Compound & Symmetry & Case & Theory & Remark & Result & measured \\
\hline
W-Mo compound WMo & Cmmm & (100) biaxial strain, ε = +2% & PET-OMat-S (machine-learned potential) & - & E_strain 19.69 meV/atom; mean in-plane stress σ∥ (positive = tensile) 9.578 GPa & - \\
gallium scandium nitride Ga5ScN6 & P3m1 & - & DFT (PBE) & - & Debye temperature (elastic) 553.9 K & - \\
niobium tantalum nitride NbTaN2 & P-3m1 & - & DFT (PBEsol) & doubtful & bulk resistivity × MFP, c direction 17.03 10⁻¹⁶ Ω m² & - \\
zinc-blende MnN & - & (110) biaxial strain, ε = -2% & DFT (PBE) & - & mean Fermi speed 1.352 10⁵ m/s; mean in-plane stress σ∥ (positive = tensile) -3.945 GPa & - \\
lead zirconium tin oxide Pb2ZrSnO6 & Pmm2 & - & HSE06@PBE & - & theoretical minimum direct band gap 3.426 eV & - \\
titanium tantalum aluminum carbide Ti3Ta3Al2C4 & P3m1 & (10-10) biaxial strain, ε = -0.5% & DFT (PBE) & - & mean density of states in a window of roughly ±0.4 eV centred on EF 0.314 states/eV per atom; E_strain 0.985 meV/atom; mean in-plane stress σ∥ (positive = tensile) -2.053 GPa & - \\
Nb-Co-Ag compound Nb2Co3Ag & R-3m & - & DFT (PBE) & - & volume 14.3 Å³/atom & - \\
tantalum oxide Ta2O5 & C2/m & uniaxial strain ε = +0.8% along [010] & DFT (PBEsol) & - & volume 17.8 Å³/atom & unstrained Ta2O5 (Pmmm): volume 12.73 Å³/atom (diffraction) \\
NaSbTe2 & P4/mmm & - & DFT (PBEsol) & - & volume 29.3 Å³/atom & - \\
Hg3S2Te & C2 & (100) biaxial strain, ε = +3.6% & hybrid DFT (HSE06) & - & theoretical band gap Eg 1.24 eV & - \\
scandium niobium boride ScNbB4 & P6/mmm & - & DFT (PBEsol) & - & lowest Γ-point phonon frequency excluding acoustic modes (imaginary reported as negative) 248.9 1/cm & - \\
bismuth scandium oxide BiScO3 & P4mm & under 16 GPa pressure & GLLB-SC & - & theoretical minimum direct band gap 3.809 eV & - \\